Simulation summary

cubic NiCr2S4 (Fd-3m, cubic)
functional: PBEsol
remark: doubtful
crystallographic density Dx: 4.445 g/cc
mean distance to the closest neighbouring atom: 2.202 Å
cell parameter a: 9.545 Å
average of the 6 shortest interatomic distances from the Cr site: 2.341 Å

Sr4Sn3Si (Pmm2)
functional: r2SCAN
crystallographic density Dx: 4.598 g/cc
mean distance to the closest neighbouring atom: 3.126 Å
cell parameter a: 4.429 Å
unit-cell edge length b: 5.035 Å
c-axis lattice parameter: 11.90 Å
average of the 2 shortest interatomic distances from the Sn site: 2.877 Å

orthorhombic Mn3Fe3PdNi (Cmme, orthorhombic)
functional: PBEsol
crystallographic density Dx: 8.703 g/cc
mean distance to the closest neighbouring atom: 2.466 Å
cell parameter a: 8.005 Å
unit-cell edge length b: 8.055 Å
c-axis lattice parameter: 5.889 Å

monoclinic SmS2 (P2_1/c, monoclinic)
functional: PBEsol
crystallographic density Dx: 5.860 g/cc
mean distance to the closest neighbouring atom: 2.556 Å
cell parameter a: 7.991 Å
unit-cell edge length b: 3.926 Å
c-axis lattice parameter: 7.749 Å
conventional-cell β: 90.16 degrees
expt.: SmS2 (cubic): density 5.66 g/cm³

triclinic Ag2CdGeSSe3 (P1, triclinic)
functional: HSE06
crystallographic density Dx: 5.398 g/cc
mean distance to the closest neighbouring atom: 2.426 Å
cell parameter a: 7.315 Å
unit-cell edge length b: 7.352 Å
c-axis lattice parameter: 8.244 Å

monoclinic CdCuZn2O4 (P2/m, monoclinic)
functional: r2SCAN
crystallographic density Dx: 7.189 g/cc
mean distance to the closest neighbouring atom: 2.050 Å
cell parameter a: 5.361 Å
unit-cell edge length b: 3.104 Å
c-axis lattice parameter: 5.382 Å
conventional-cell β: 107.0 degrees

NbO2 (Pa-3)
functional: r2SCAN
crystallographic density Dx: 6.430 g/cc
mean distance to the closest neighbouring atom: 2.065 Å
cell parameter a: 5.053 Å
average of the 6 shortest interatomic distances from the Nb site: 2.065 Å
expt.: NbO2 (I41/a): density 5.9 g/cm³ (X-ray)

tetragonal InGa2TiP4 (P-42m, tetragonal)
functional: r2SCAN
crystallographic density Dx: 3.989 g/cc
mean distance to the closest neighbouring atom: 2.407 Å
cell parameter a: 5.521 Å
c-axis lattice parameter: 5.818 Å
average of the 4 shortest interatomic distances from the Ti site: 2.440 Å

rhombohedral V2Fe2Co3 (R3m, rhombohedral)
functional: PBEsol
crystallographic density Dx: 8.230 g/cc
mean distance to the closest neighbouring atom: 2.462 Å
cell parameter a: 2.498 Å
c-axis lattice parameter: 43.72 Å
average of the 12 shortest interatomic distances from the V site: 2.580 Å

orthorhombic PbLa3Te4 (Cmmm, orthorhombic)
functional: r2SCAN
crystallographic density Dx: 6.809 g/cc
mean distance to the closest neighbouring atom: 3.245 Å
cell parameter a: 9.256 Å
unit-cell edge length b: 13.04 Å
c-axis lattice parameter: 4.585 Å
average of the 6 shortest interatomic distances from the Pb site: 3.236 Å

tetragonal Cr6CoAl (P4/mmm, tetragonal)
functional: PBEsol
remark: doubtful
crystallographic density Dx: 7.175 g/cc
mean distance to the closest neighbouring atom: 2.447 Å
cell parameter a: 4.002 Å
c-axis lattice parameter: 5.748 Å
mean first-shell distance at the Cr site: 2.611 Å

orthorhombic Mo3WS8 (Imm2, orthorhombic)
functional: r2SCAN+D3(BJ)
crystallographic density Dx: 5.624 g/cc
mean distance to the closest neighbouring atom: 2.400 Å
cell parameter a: 3.169 Å
unit-cell edge length b: 24.72 Å
c-axis lattice parameter: 5.489 Å
average of the 6 shortest interatomic distances from the W site: 2.401 Å

H4Pb2CuO4I2 (P4mm)
functional: r2SCAN
crystallographic density Dx: 5.806 g/cc
mean distance to the closest neighbouring atom: 1.572 Å
cell parameter a: 6.054 Å
c-axis lattice parameter: 6.241 Å
mean first-shell distance at the I site: 2.790 Å

orthorhombic Sn3N4 (Pnma, orthorhombic)
functional: PBEsol
crystallographic density Dx: 7.696 g/cc
mean distance to the closest neighbouring atom: 2.116 Å
cell parameter a: 10.28 Å
unit-cell edge length b: 3.259 Å
c-axis lattice parameter: 10.62 Å
mean first-shell distance at the Sn site: 2.291 Å
expt.: Sn3N4 (γ, spinel, Fd-3m): density 7.42 g/cm³

tetragonal EuOI (P4/nmm, tetragonal)
functional: rVV10
crystallographic density Dx: 6.511 g/cc
mean distance to the closest neighbouring atom: 2.701 Å
cell parameter a: 4.033 Å
c-axis lattice parameter: 9.246 Å
average of the 4 shortest interatomic distances from the Eu site: 2.324 Å
expt.: a = 3.993, c = 9.186 Å

cubic MoMnIrGe (F-43m, cubic), uniaxial strain ε = -1% along [001]
functional: PBEsol
remark: doubtful
crystallographic density Dx: 12.67 g/cc
mean distance to the closest neighbouring atom: 2.606 Å
d_min(Ir–first shell): 2.606 Å
longest Ir bond length in the first coordination shell: 2.606 Å
average transverse strain: 0.367 %

orthorhombic Fe3CuPtNi7 (Pmmm, orthorhombic)
functional: r2SCAN
crystallographic density Dx: 10.14 g/cc
mean distance to the closest neighbouring atom: 2.480 Å
cell parameter a: 3.533 Å
unit-cell edge length b: 3.588 Å
c-axis lattice parameter: 10.81 Å
average of the 12 shortest interatomic distances from the Cu site: 2.594 Å

tetragonal TiGe (P4/mmm, tetragonal)
functional: r2SCAN
crystallographic density Dx: 6.376 g/cc
mean distance to the closest neighbouring atom: 2.783 Å
cell parameter a: 2.871 Å
c-axis lattice parameter: 3.808 Å
average of the 12 shortest interatomic distances from the Ge site: 2.812 Å
expt.: TiGe (orthorhombic, Pmm2): density 5.86 g/cm³

tetragonal TiMnCo4Pb2 (P4/nmm, tetragonal)
functional: PBEsol
crystallographic density Dx: 11.24 g/cc
mean distance to the closest neighbouring atom: 2.611 Å
cell parameter a: 4.287 Å
c-axis lattice parameter: 12.10 Å
mean first-shell distance at the Pb site: 2.732 Å

tetragonal Mo2Co3Pt2Ni (I-4m2, tetragonal)
functional: PBEsol
crystallographic density Dx: 13.54 g/cc
mean distance to the closest neighbouring atom: 2.557 Å
cell parameter a: 3.754 Å
c-axis lattice parameter: 14.22 Å
average of the 12 shortest interatomic distances from the Mo site: 2.609 Å

orthorhombic Li5MnPt6 (Immm, orthorhombic), collinear AFM, moments changing sign from one (110) plane to the next
functional: PBEsol
crystallographic density Dx: 12.99 g/cc
mean distance to the closest neighbouring atom: 2.606 Å

orthorhombic VMo3B4 (Cmc2_1, orthorhombic), Cmc21 ordering, 40% unlike pairs
functional: r2SCAN
crystallographic density Dx: 7.916 g/cc
mean distance to the closest neighbouring atom: 2.046 Å
cell parameter a: 6.114 Å
unit-cell edge length b: 8.955 Å
c-axis lattice parameter: 5.855 Å

orthorhombic LuScNb2Si2 (Ima2, orthorhombic)
functional: r2SCAN
crystallographic density Dx: 6.698 g/cc
mean distance to the closest neighbouring atom: 2.761 Å
cell parameter a: 7.508 Å
unit-cell edge length b: 8.192 Å
c-axis lattice parameter: 14.89 Å

orthorhombic InGaNSb (Pmmm, orthorhombic)
functional: PBEsol
crystallographic density Dx: 7.149 g/cc
mean distance to the closest neighbouring atom: 2.624 Å
cell parameter a: 3.707 Å
unit-cell edge length b: 3.715 Å
c-axis lattice parameter: 5.402 Å
average of the 12 shortest interatomic distances from the N site: 3.059 Å